Within LDA, HfSiO4 in F-43m (remark: without LO-TO splitting) is found to have an ω_max(Γ) of 1089 1/cm. Experimentally, HfSiO4 (I41/amd) has a highest zone-centre phonon of 1018 cm⁻¹ (Raman spectroscopy). YSc2N3 in Immm (at p = 2 GPa) was studied in PBE (remark: without LO-TO splitting), where its ω_max(Γ) equals 541 1/cm. Within MACE-MPA-0 (machine-learned potential), BeZnS2 in P3m1 (remark: without LO-TO splitting) is found to have an ω_max(Γ) of 517 1/cm. Ba2PbTiO6 in Fm-3m was studied in PBE (remark: without LO-TO splitting), where its ω_max(Γ) equals 693 1/cm. Within r²SCAN, Mg5Zn2O7 in C2/m (under uniaxial strain of +4.5% in the [010] direction) (remark: without LO-TO splitting) is found to have an ω_max(Γ) of 602 1/cm. fluorite-type CoSi2 in Fm-3m (at 12 GPa) was studied in r²SCAN (remark: without LO-TO splitting), where its ω_max(Γ) equals 385 1/cm. Within PBEsol, ScIrSi3 in I4mm (remark: without LO-TO splitting) is found to have an ω_max(Γ) of 461 1/cm. K2NiO2 in I4/mmm was studied in PBEsol (remark: without LO-TO splitting), where its ω_max(Γ) equals 830 1/cm.